DFT results

crystal	symmetry	case	functional	remark	result	experiment
Si₄C₃Ge	R3m, rhombohedral	-	PET-OMat-S (machine-learned potential)	doubtful: it includes the strain energy of another functional's geometry	E_form 0.04 eV/atom	-
HgSbSe₂S	-	freestanding sheet	GGA-PBE	-	EA 4.98 eV	-
InTaC₂	P6₃mc, hexagonal	-	PET-OMat-S+D3(BJ) (machine-learned potential)	-	E_form 0.51 eV/atom	-
BST50	R3m, rhombohedral	biaxially strained by +1% in the (0001) plane	GGA-PBEsol	-	V/N 12.5 Å^3/atom	-
GaAl₂As₃	P3m1, trigonal	-	r²SCAN+D3(BJ)-ATM	-	V/N 22.6 Å^3/atom	-
LaYTe₆	-	freestanding sheet	GGA-PBEsol	-	a 4.320 Å; mean nearest-neighbor separation 3.123 Å; vertical distance between the top and bottom atoms 9.233 Å; minimum first-shell distance around Y 3.180 Å; largest Y–ligand distance in the first coordination shell 3.279 Å	-
KNbO3	Amm2	+2% biaxial strain in the (100) plane	GLLB-SC	-	computed E_gap 4.44 eV	-
h-boron nitride	-	-2% uniaxial deformation along [11̄00]	vdW-DF-C09	-	V/N 8.4 Å^3/atom	unstrained BN (P63/mmc): volume 9.04 Å³/atom (diffraction)
In₂AlGaNAs₃	R3m, rhombohedral	-	MACE-MPA-0 (machine-learned potential)	-	E_form -0.10 eV/atom	-
BaPb₃	R3̄m, rhombohedral	+2% uniaxial deformation along [0001]	TPSS	-	V/N 34.0 Å^3/atom	-
ZnTiRh₂	Fm3̄m, cubic	-	GGA-PBE	doubtful	density of states within about 0.2 eV of the Fermi energy 0.162 states/eV per atom	-
Sn₂Ge₃SiN₈	C2/m, monoclinic	-	GGA-PBEsol	-	minimum first-shell distance around Si 1.932 Å; largest Si–ligand distance in the first coordination shell 1.981 Å	-
ScNbH₂	Pmmm, orthorhombic	+1.6% uniaxial deformation along [100]	MACE-MPA-0 (machine-learned potential)	-	lowest zone-center optical phonon frequency (negative if imaginary) 118.3 cm⁻¹	-
PbCaHfZrO₆	F4̄3m, cubic	-	r²SCAN	doubtful	hole effective mass (harmonic mean over directions) 1.505 m_0	-
Ta2Nb3N5	R-3m	-	PET-OMat-S (machine-learned potential)	without LO-TO splitting	highest Γ-point phonon frequency 528 cm⁻¹	-
Na₂LiF₃	P3̄m1, trigonal	-	PET-OMAD-S (machine-learned potential)	without LO-TO splitting	highest Γ-point phonon frequency 495 cm⁻¹	-
SnZnO₂	P4mm, tetragonal	-	PBE+D3	-	V/N 17.0 Å^3/atom	-
fcc nickel	-	-	GGA-PBEsol	-	C12 185.6 GPa; C44 152.3 GPa; maximum local spin moment 0.708 μB; isotropic Poisson ratio (VRH) 0.293; polycrystalline longitudinal elastic wave velocity vl 6.370 km s⁻¹; transverse acoustic velocity vT in polycrystalline form 3.446 km s⁻¹	C12 153 GPa (fcc), C44 124.7 GPa (single crystal, 293 K, adiabatic), ordered moment 0.6 μB (fcc, for Ni, 0 K, neutron diffraction), Poisson's ratio 0.31 (293 K), longitudinal speed of sound 5.48 km/s (polycrystal, unmagnetized), transverse speed of sound 3 km/s (approximate)
BaSrHf₂O₆	P4/mmm, tetragonal	-	GW (G₀W₀@PBE)	-	computed E_gap 5.19 eV	-
AgBiO2	R-3m	+1% biaxial strain in the (0001) plane	PBE+D3(BJ)	-	V/N 19.1 Å^3/atom	-
YScGa₄N₆	Cm, monoclinic	biaxially strained by +1.2% in the (001) plane	MACE-MPA-0 (machine-learned potential)	-	V/N 13.1 Å^3/atom	-
GaAl₂Sb₂As	P3m1, trigonal	biaxially strained by +3% in the (101̄0) plane	GW (G₀W₀@PBEsol)	doubtful: the step to a band edge, which was taken from another method's bands, may not hold here	computed E_gap 0.00 eV	-
lithium aluminum hexahydride	R3̄, rhombohedral	-	PBE+D3(BJ)	-	computed E_gap 3.66 eV	-
SnTi5N8	R-3m	-	MACE-MPA-0 (machine-learned potential)	-	bulk modulus B0 210 GPa	-
ordered MoS₁.₅Se₀.₅	P3̄m1, trigonal	applied [11̄00]–[112̄0] shear of +4.5%	HSE06@PBE	-	computed smallest valence-to-conduction band gap at the same k-point 2.202 eV	-
MgCoO₂	Pmmm, orthorhombic	biaxially strained by +1% in the (100) plane	PET-OMat-S (machine-learned potential)	-	V/N 9.9 Å^3/atom	-
mercury telluride	P6₃/mmc, hexagonal	-	GGA-PBE	doubtful	density of states within about 0.2 eV of the Fermi energy 0.245 states/eV per atom	-
InGaAlP₃	P3m1, trigonal	biaxially strained by -2% in the (0001) plane	r²SCAN	-	V/N 21.5 Å^3/atom	-
NiWNb₂Mo₄	P4/mmm, tetragonal	biaxially strained by +1% in the (001) plane	PET-MAD-S 1.6 (machine-learned potential)	-	strain energy 2.825 meV atom⁻¹; ⟨σ∥⟩ (tension positive) 2.844 GPa	-
CrNbN2	R-3m	-	LAK	-	density of states within about 0.2 eV of the Fermi energy 0.455 states/eV per atom; ⟨vF⟩ 4.511 10⁵ m/s; spin polarization near EF 32.32 %; maximum local spin moment 2.515 μB	-
InGa₃Al₂Sb₆	Cm, monoclinic	-	HSE06@PBE	-	computed smallest valence-to-conduction band gap at the same k-point 0.825 eV	-
Mg₂ZnO₃	P3̄m1, trigonal	-	GGA-PBE	-	a 3.028 Å; cell parameter along the c axis 7.395 Å; theoretical density 4.580 g/cc; mean nearest-neighbor separation 2.128 Å; minimum first-shell distance around Mg 2.116 Å; largest Mg–ligand distance in the first coordination shell 2.134 Å	-